Computed values

* PbAuF5 in P-1: SevenNet-0 (machine-learned potential) (remark: doubtful: it relaxed to a cell whose proportions differ from the given one's by over 8%) GH 8.23 GPa, E_Hill 20.11 GPa, ν (Hill average) 0.222, polycrystalline P-wave velocity 2.113 km s⁻¹, aggregate shear-wave velocity VS 1.263 km s⁻¹, elastic-constant Debye temperature TD 146.4 K
* HfTi4N5 in I4/mmm: r2SCAN density of electronic states g(E) within roughly 0.2 eV on either side of the Fermi level 0.412 states/eV per atom, GH 188.8 GPa, E_Hill 463.8 GPa, elastic stiffness c11 532.6 GPa, elastic stiffness c12 201.6 GPa, elastic stiffness c13 133.1 GPa; vs expt.: Ti0.8Hf0.2N (alloy, Fm-3m): Young's modulus 447 GPa (film, Berkovich nanoindentation)
* VMo2PtSe8 in P2/m: rev-vdW-DF2 net spin moment 0.10 μB/atom
* SrLa2Cu3Ag3 in P-62m, uniaxial [11-20] strain of +1.6%, laterally clamped: TASK calculated band-gap energy 0.00 eV
* Hf12Te3S in P1, +3.6% biaxial strain in the (001) plane: HSE06 density of electronic states g(E) within roughly 0.4 eV on either side of the Fermi level 0.483 states/eV per atom
* TiAs4 in Cmmm: HSE06+D3(BJ) calculated band-gap energy 0.00 eV
* KGdTe2 in R-3m: PBEsol unit-cell parameter a 4.461 Å, c 24.27 Å, theoretical density 5.377 g cm⁻³, mean NN distance 3.188 Å; vs expt.: a = 4.497 Å (single crystal, single-crystal X-ray diffraction)
* SrAuNiBiSb in P4/nmm: LDA (remark: doubtful: it includes the strain energy of another functional's geometry) E_f -0.52 eV/atom
* LiInGa4Se8 in P-42m: HSE06 (remark: doubtful: it includes the strain energy of another functional's geometry) E_f -0.78 eV/atom
* Ca2Mo2NO5 in P4/mmm: MACE-MPA-0 (machine-learned potential) (remark: without LO-TO splitting) maximum zone-center phonon frequency (no LO-TO splitting) 582 cm^-1
* C14H20CuF12N2O2 in P2/c, pressurized to 1.5 GPa: DD-RSH-CAM net spin moment 0.02 μB/atom
* MnAu4Zn3 in I4/mmm: MACE-MPA-0 (machine-learned potential) bulk modulus B0 117 GPa
* TiNi5 in P63/mmc: MEAM (force field) bulk modulus B0 163 GPa
* Na2ScRuO6 in I4/mmm: PBEsol density of electronic states g(E) within roughly 0.4 eV on either side of the Fermi level 0.372 states/eV per atom
* MgTlAlTe4 in I-4: PET-OMAD-S (machine-learned potential) (remark: without LO-TO splitting) maximum zone-center phonon frequency (no LO-TO splitting) 315 cm^-1
* K2CuC2O6 in Fdd2: HLE16 largest local spin magnetic moment μ_spin 0.463 Bohr magnetons
* In2Ga2P3As in Pm, +1.5% biaxial strain in the (001) plane: SevenNet-l3i5 (machine-learned potential) average volume per atom 24.8 Å3/atom
* Se2S in P21, pressurized to 2 GPa: r²SCAN+D3(BJ) longest center-to-vertex distance in the Se coordination polyhedron 2.387 Å, volume change -10.45 %
* Co3Zn4 in R-3m: SevenNet-l3i5 (machine-learned potential) softest optical mode frequency at q = 0 (negative if unstable) 63.20 cm^-1
* LuSnO in P4/nmm: MACE-MPA-0 (machine-learned potential) bulk modulus B0 74 GPa
* LaIrIn2 in Cmcm: optB86b-vdW density of electronic states g(E) within roughly 0.2 eV on either side of the Fermi level 0.638 states/eV per atom
* NbMoTe4 in P-3m1, (0001)-plane biaxial strain: +2%, cell clamped out of plane: HSE06 density of electronic states g(E) within roughly 0.4 eV on either side of the Fermi level 0.345 states/eV per atom
* CuPo in F-43m: PBEsol (remark: without LO-TO splitting) maximum zone-center phonon frequency (no LO-TO splitting) 171 cm^-1
* Nb2In in I4/mmm: HISS calculated band-gap energy 0.00 eV
* Ba2Li6In in P-3m1, -3% uniaxial strain along [0001]: r2SCAN unit-cell parameter a 6.544 Å, c 7.095 Å, theoretical density 2.721 g cm⁻³, longest center-to-vertex distance in the Li coordination polyhedron 3.850 Å
* CaNi2Pd2Ga6 in Amm2: HSE06 density of electronic states g(E) within roughly 0.4 eV on either side of the Fermi level 0.298 states/eV per atom
* Pd5ZnBi in P4/mmm: LDA (remark: doubtful: it includes the strain energy of another functional's geometry) E_f -0.23 eV/atom
* B3N2P in Fmm2, pressurized to 2 GPa: r²SCAN+D3(BJ) longest center-to-vertex distance in the P coordination polyhedron 1.850 Å, volume change -5.559 %
* Pd2CoIn in P4/mmm: MACE-MPA-0 (machine-learned potential) softest optical mode frequency at q = 0 (negative if unstable) 97.09 cm^-1
* CoIr2In3 in P-3m1, on the lattice of CoNi2In3: MS1 net spin moment 0.23 μB/atom
* AgSb2F12 in P-1, (001) plane strained biaxially by -1.6%: r²SCAN+D3(BJ) (remark: doubtful: the average over energy may be far from the value at the Fermi level itself, and can even change the other way) density of electronic states g(E) within roughly 0.4 eV on either side of the Fermi level 0.211 states/eV per atom
* NbTiMoCo in P4mm: PBEsol+DMFT largest lasting magnetic moment of any d shell in the paramagnetic regime 0.279 Bohr magnetons, largest instantaneous d-electron local moment 1.730 Bohr magnetons, mass enhancement m*/m 1.276